[PBE+D3(BJ)] T2-MgAl2C2 [P-3m1], biaxial ε_∥ = +0.8%, (11-20) plane: mean electron effective mass = 0.36 electron masses
[RPBE+D3+SOC] 3C-GaP, 1 GPa: mean electron effective mass = 0.31 electron masses [expt.: GaP (F-43m): electron mass = 0.25 m_e (n-type, cyclotron mass, B along [100], pulsed-field cyclotron resonance)]
[GGA-PBEsol] zincblende BeS [F-43m], 6 GPa: mean electron effective mass = 0.35 electron masses
[GGA-PBE] cubic BN, biaxial ε_∥ = -0.5%, (111) plane: mean electron effective mass = 0.38 electron masses
[GGA-PBEsol] Li2CaPbO4 [I-42m]: mean electron effective mass = 0.53 electron masses
[LDA] wurtzite ZnS [P63mc]: mean electron effective mass = 0.17 electron masses [expt.: electron mass = 0.28 m_e (experimental value quoted from Madelung's 1992 compilation)]
[GGA-PBE] ScAlAs2 [P-4m2]: mean electron effective mass = 0.47 electron masses
[SCAN] Cu2O [Pn-3m], -0.5% biaxial strain in the (001) plane: mean electron effective mass = 0.93 electron masses [expt.: unstrained Cu2O (cuprite, Pn-3m): electron mass = 0.99 m_e]
[LDA] rock-salt SrSe [Fm-3m], -1.6% uniaxial strain along [110] (remark: doubtful): mean electron effective mass = 0.34 electron masses
[LDA] MgZnO2 [P3m1]: mean electron effective mass = 0.25 electron masses
[GGA-PBEsol] ScAlN2 [P3m1]: mean electron effective mass = 1.08 electron masses
[PW91] zincblende InP [F-43m], biaxial ε_∥ = -1%, (111) plane: mean electron effective mass = 0.04 electron masses [expt.: unstrained InP (F-43m): electron mass = 0.0795 m_e]
[LDA] SiSe2 [P3221]: mean electron effective mass = 0.42 electron masses
[GGA-PBE] B1 CaS, biaxial ε_∥ = -0.75%, (001) plane (remark: doubtful): mean electron effective mass = 0.42 electron masses
[GGA-PBEsol] Li2SiN2 [I4/mmm]: mean electron effective mass = 0.34 electron masses
[r²SCAN] YScGa2N4 [P4mm] (remark: doubtful): mean electron effective mass = 0.33 electron masses